Calculated properties

Compound & Space group & Case & measured & Functional & Calculated energy gap [eV] \\
\hline
In$_{2}$Sb$_{2}$S$_{3}$Te$_{3}$ & Cm & - & - & HSE06@PBE & 0.9 \\
Zn5S4Se & Imm2 & - & - & TPSS & 2.0 \\
HfSn3S8 & R-3m & - & - & PBE & 0.7 \\
NaCl-type tin selenide & - & +1.6% biaxial strain parallel to (001), zero out-of-plane strain & unstrained SnSe (orthorhombic layered, Pnma): band gap = 0.98 eV (80 K, optical absorption) & PBE & 0.0 \\
MoSeTe & - & sheet & - & HSE06@PBE & 1.6 \\
K2CuBiBr6 & Fm-3m & at 4 GPa & - & WC & 0.5 \\
calcium chloride & Fm-3m & - & CaCl2 (Pnnm): band gap = 10.5 eV (single crystal, XPS and quantum yield) & PBE & 4.9 \\
SnPbSTe & Pmn2$_{1}$ & - & - & rev-vdW-DF2 & 0.3 \\